Computed values

At the PBE+D3(BJ) level, In substituting for Hf in HfZrS2Se2 (P3m1) (under +2.4% of biaxial strain in the (0001) plane, 11.1% In) shows a calculated widest gap near the Fermi level of 0.498 eV and a calculated gap between filled and empty levels of 0.000 eV. At the DFT-PBE level, In4AlGa3N8 (Pm) shows a hole mass (harmonic mean over directions) of 0.213 m_e and an energy of mixing from InGaN2 and InAlN2 in the Pm structure of -2.867 meV/atom. At the PBE+D3(BJ) level, a 2D form of SnTi2ZrTe8 (P2/m, monoclinic) (3 layers) shows a work function of 4.97 eV. At the DFT-PBE level, a thin film exposing the (10-10) face of CrTe (about 10 Å thick, with Se for the outermost Te) shows a work function of 4.52 eV. At the r²SCAN+D3(BJ)-ATM level, WSeS (C2/m, monoclinic) shows a volume of 19.6 Å³ per atom. According to DFT-PBEsol, the (11-20) surface of InGaAlAs3 (P3m1) (8.2 Å film) has a surface energy of 0.63 J/m². According to SevenNet-0 (machine-learned potential), a v_O× center in CdH2O2 (P-3m1, trigonal) (30-atom cell, from the pure elements) (remark: doubtful: it includes the strain energy of another functional's geometry) has a defect formation energy of 3.59 eV. According to PET-OMat-S (machine-learned potential), Sb substituting for Be in BeF2 (P6222) (1 in 9) has a substitution energy of 5.33 eV. At the r²SCAN+D3(BJ) level, an In_Ga× center in ordered In0.5Ga0.5S0.5Se0.5 (P-6m2, hexagonal) (32-atom cell) shows a mean outward shift of the defect site's first shell of neighbours of 0.133 Å and a largest shift of a host atom of 0.174 Å. According to DFT-PBEsol, NbTiO4 (Cmmm, orthorhombic) has a lattice constant a of 6.623 Å, a lattice constant b of 6.760 Å, a lattice constant c of 2.954 Å, a density of 5.143 g/cm³, a mean distance to the nearest neighbour of 1.981 Å and a shortest distance between two atoms of 1.969 Å. According to PET-OMat-S+D3(BJ) (machine-learned potential), a 2D form of Sb2Te3 (R-3m, rhombohedral) (3 layers) has a cleavage energy of 0.39 J/m². According to MACE-MPA-0+D3(BJ) (machine-learned potential), ordered Sc0.5Al0.5N (P4/mmm, tetragonal) has a highest zone-centre vibration of the computed cell of 578.9 cm⁻¹ and an energy of mixing from ScN and AlN in the Fm-3m structure of 212.1 meV/atom. At the DFT-r2SCAN level, a neutral Ge-on-Sb antisite in ScGe2SbTe5 (P3m1) (36-atom cell) shows a calculated widest gap near the Fermi level of 0.448 eV and a calculated gap between filled and empty levels of 0.000 eV. In experiments on In2Ba4S5Te2 (P4/mbm), a = 8.367, c = 11.04 Å (X-ray diffraction at room temperature). At the DFT-PBE level, In2Ba4S5Te2 (P4/mbm, tetragonal) shows a lattice constant a of 8.482 Å, a lattice constant c of 11.16 Å, a density of 4.940 g/cm³, a mean distance to the nearest neighbour of 2.772 Å and a shortest distance between two atoms of 2.472 Å. In experiments on bulk Sc2O3 (cubic, Ia-3), the band gap is 6.0 eV. At the DFT-HSE06 level, Sc2O3(100) surface (C2/m, monoclinic) (11.3 Å film) shows a calculated band gap of 5.48 eV. At the DFT-PBE level, NiAs-type CuSn(10-10) surface (P63/mmc, hexagonal) (3.6 Å film) (remark: doubtful) shows a density of states within about 0.2 eV of the Fermi level of 0.524 states/eV per atom. At the PET-OMat-S (machine-learned potential) level, BiPb(110) surface (P4/mmm, tetragonal) (15.0 Å film) shows a surface energy of 0.28 J/m². At the DFT-PBE level, Ge substituting for As (next to 3 Al and 1 In) in In3AlP2As2 (R3m) (12.5% Ge) (remark: doubtful) shows a net spin moment of the cell of 0.347 μB and a largest spin moment on one atom of 0.040 μB. At the optB88-vdW level, Pt3SSe5 (P3m1, trigonal) shows a density of states within about 0.4 eV of the Fermi level of 0.230 states/eV per atom. At the DFT-PBEsol level, B1 VC shows a density of states within about 0.4 eV of the Fermi level of 0.538 states/eV per atom. At the DFT (LDA) level, GaAgSeTe(11-20) surface (P3m1, trigonal) (7.7 Å film) (remark: doubtful: the cells may differ in a second way, such as a distortion that only some of them made, so their differences needn't come from the stated change) shows an electron affinity of 4.61 eV. At the HSE06@PBE level, a 2D form of Sn2HfSSe5 (Cm, monoclinic) (2 layers) shows a calculated smallest direct gap of 1.466 eV. According to DFT-PBEsol, a neutral S-on-W antisite in a sheet of WS2 (36-atom cell) has an electron affinity of 4.84 eV. At the DFT-PBEsol level, Ga2CO(11-20) surface (P3m1, trigonal) (5.0 Å film) (remark: doubtful) shows a work function of 5.02 eV.